Calculated properties

According to vdW-DF2, Ru₃Sn₇ (Im-3m, cubic) has a volume per atom of 23.6 Å3/atom. In experiments on it, the volume is 20.46 Å³/atom (293 K, diffraction).
At the RPBE level, Zr5Pb3 (P63/mcm) shows a volume per atom of 24.4 Å3/atom. As measured, Zr5Pb3 (P63/mcm) has a volume of 23.04 Å³/atom (diffraction).
At the revPBE+D3 level, Nd10OSe14 (I41/acd) shows a formation energy from the elements of -2.06 eV atom⁻¹.
At the DD-RSH-CAM with spin-orbit coupling level, TlInP2Se6 (P-1) (on the r2SCAN+rVV10 structure) shows a calculated smallest valence-to-conduction band separation at the same k-point of 2.61 eV.
At the hybrid DFT (HSE06) level, spinel FeV₂O₄ shows a bulk modulus of 182 GPa.
At the r2SCAN0 level, K₂ReH₉ (P-62m, hexagonal) (based on the r2SCAN crystal structure) shows a calculated smallest valence-to-conduction band separation at the same k-point of 7.48 eV.
According to r2SCAN+rVV10, α-CuGaO₂ has a volume per atom of 10.8 Å3/atom. In experiments on it, the volume is 11.32 Å³/atom (diffraction).
According to rev-vdW-DF2, YAG (Y₃Al₅O₁₂) has a bulk modulus of 177 GPa. In the lab, it shows a bulk modulus of 180 GPa.